We ran HSE on ordered W0.625Mo0.375 (P-4m2) and found that its heat of formation is 0.15 eV/atom.
We ran HSE on Cd1 S3 Zn2 (I-4m2) (-1.5% (001) biaxial strain) and found that its calculated minimum direct energy gap is 2.768 eV.
We ran GGA-PBEsol on palmierite-type Ba3V2O8 (-1% (0001) biaxial strain) and found that its E_strain is 1.231 meV/atom and its average in-plane stress (tensile positive) is -1.290 GPa.
When Au1 Mn1 Pt1 Rh1 (Pmmm) is calculated with AM05 (remark: doubtful: it includes the strain energy of another functional's geometry), the heat of formation is -0.08 eV/atom.
When rock-salt CdS (+1% (110) biaxial strain) is calculated with HISS, the average volume per atom is 20.3 Å³ per atom. When unstrained CdS (F-43m) is measured, the volume is 24.81 Å³/atom (diffraction).
We ran HSE on Ag7 Pd1 (Fm-3m) (fixed PdZn7 cell) and found that its electronic DOS in a window of about ±0.2 eV centered on the Fermi energy is 0.184 states/eV per atom.
When ε-InSe (-2% strain applied along the [0001] axis) is calculated with r²SCAN+D3(BJ), the calculated minimum direct energy gap is 0.654 eV. When unstrained InSe (P-6m2) is measured, the band gap is 1.31 eV (4 K, near-band-edge photoluminescence peak).
When Al2 Ba1 Pt1 (R-3m) is calculated with GGA-PBEsol, the electrical resistivity at 300 K is 40.2 micro-ohm cm.